According to r²SCAN, KAgF$_6$ [R-3m, #166] (P = 3 GPa) has a V/N of 13 Å3/atom.
According to GGA-PBEsol, Zn$_2$Y$_2$Cu$_2$As$_3$P [Cm, #8] ((001)-plane biaxial strain: +2%) has a V/N of 19 Å3/atom.
According to PET-OMat-S (machine-learned potential), Pt$_2$B [P6$_3$/mmc, #194] has a V/N of 13 Å3/atom.
According to GGA-PBEsol, WNi$_2$ [Immm, #71] ((001)-plane biaxial strain: -2%) has a V/N of 12 Å3/atom.
According to HSE, CaLu$_2$Ru [P4/mmm, #123] has a V/N of 27 Å3/atom.
At the spline MEAM (force field) level, open-framework silicon (Si24) (+1.6% [010] uniaxial strain) shows a V/N of 21 Å3/atom. In experiments on unstrained Si (Fd-3m), the volume is 20.02 Å³/atom (298 K, diffraction).
At the GGA-PBEsol level, NaLaBi$_2$O$_6$ [R3, #146] shows a V/N of 15 Å3/atom.
At the r2SCAN+D3(BJ)-ATM level, LiCuGa$_2$Se$_2$S$_2$ [C2, #5] shows a V/N of 20 Å3/atom.